DFT results

Zn₁₀Ge₄Si₅P₁₆Te₄ [I4̄, No. 82]
functional: r2SCANh
cell volume per atom: 20.9 Å³/atom

NiLaSb₂ [P4/nmm, No. 129]
functional: r2SCAN meta-GGA
cell volume per atom: 24.6 Å³/atom

V₂Ni₂TeSeBr₄ [P3m1, No. 156]
functional: r2SCAN meta-GGA
cell volume per atom: 24.7 Å³/atom

ZrScSe₂ [P6̄m2, No. 187]
functional: DFT (PBEsol)
cell volume per atom: 19.6 Å³/atom

Li2PdSn [F-43m]
functional: r2SCAN meta-GGA
cell volume per atom: 15.9 Å³/atom

BeP₂N₄ [I4̄2d, No. 122]
functional: r2SCAN meta-GGA
cell volume per atom: 8.5 Å³/atom

K10Sn(PO4)4 [P1]
functional: r2SCAN+rVV10
cell volume per atom: 16.6 Å³/atom

PdLi₂ [R3̄m, No. 166]
functional: rev-vdW-DF2
cell volume per atom: 15.3 Å³/atom
measured: PdLi2 (P6/mmm): volume 14.09 Å³/atom (diffraction)

FeF4 [I41/a]
functional: r2SCAN+U
cell volume per atom: 12.6 Å³/atom

MoTi₂Zr₂ [R3̄m, No. 166]
functional: r2SCAN meta-GGA
cell volume per atom: 19.2 Å³/atom

ZrBeP2 [I-42d]
functional: r2SCAN meta-GGA
cell volume per atom: 20.6 Å³/atom

Dy9S8F11 [P63/mmc]
functional: r2SCAN+rVV10
cell volume per atom: 15.7 Å³/atom

Lu2PoS2 [Immm]
functional: r2SCAN+rVV10
cell volume per atom: 28.6 Å³/atom

Mn16Ge3SbTe8 [Cm]
functional: r2SCAN meta-GGA
cell volume per atom: 25.4 Å³/atom

SnGa₂ZnAs₄ [I4̄2m, No. 121]
functional: r2SCAN+rVV10
cell volume per atom: 23.7 Å³/atom

Fe₂BiSbO₆ [R3, No. 146]
functional: r2SCAN+U
cell volume per atom: 12.9 Å³/atom